Calculated properties

monoclinic Y2O3 in C2/m by DFT (PBEsol) → lattice constant a 13.83 Å, lattice constant b 3.471 Å, lattice constant c 8.558 Å; vs experimental value: a = 13.892, b = 3.494, c = 8.614 Å (synchrotron powder XRD, on the paper's own axes)